Simulation summary

Crystal, Space group, System, Functional, Remark, Result, measured
HfSiC2, P3m1, "(11-20) slab, 8.4 Å film", r²SCAN, -, ionization potential (IP) 3.9 eV, -
SnHfO4, Cmmm, "(010) slab, 10.2 Å film", GGA-PBE, doubtful: it includes the strain energy of another functional's geometry, surface energy σ 1.3 J m⁻², -
pyrite-type CuS2, -, "(001) slab, 5.7 Å film", GGA-PBE, -, E_vac − E_F 5.2 eV, -
tetragonal LaOCl, -, -, r²SCAN, -, atomic volume 20 Å^3/atom, "volume 19.47 Å³/atom (293 K, diffraction)"
ordered Cs0.5K1.5AgBi, Pm, -, GGA-PBE, -, bulk modulus B_0 14 GPa, -
ordered PtSe0.5Te1.5, Cm, "(010) slab, 6.0 Å film", GGA-PBEsol, -, surface energy σ 0.8 J m⁻², -
Ge5HfN8, Pm, "O dopant on a N site (O_N) (site 1 of 8), 1 in 16", GGA-PBE, -, cell parameter a 8.133 angstrom; length of lattice vector b 3.187 angstrom; cell length c 8.279 angstrom; average distance from the dopant site to its 3 nearest neighbors 1.962 angstrom; relative change in mean atomic volume 1.499 %, -
SnGe2CSi8, C2, -, PET-OMAD-S (machine-learned potential), -, atomic volume 19 Å^3/atom, -
AlNi, P4/mmm, "Fe dopant on a Ni site (Fe_Ni), under -1% of biaxial strain in the (001) plane, 12.5% Fe", GGA-PBE, -, average DOS within approximately ±0.4 eV of the Fermi level 0.490 states/eV per atom; spin polarisation of the electronic states near the Fermi level -1.78 %; total spin moment per cell 1.18 μB; largest single-site spin moment (m_max) 0.916 μB, -
ordered Zr0.5Ti0.5Si2, P21/m, "(010) slab, 3.6 Å film", GGA-PBE, -, calculated band gap E_g 0.0 eV, -
Hf3S2Se2Te2, C2/m, "sheet, 2 layers", rev-vdW-DF2, -, E_vac − E_F 5.1 eV, -
Cu3Mg, R-3m, -, GGA-PBEsol, -, cell parameter a 2.698 angstrom; cell length c 25.05 angstrom; calculated density 6.779 g/cm³; mean distance to the closest neighbouring atom 2.557 angstrom; shortest interatomic distance 2.510 angstrom, -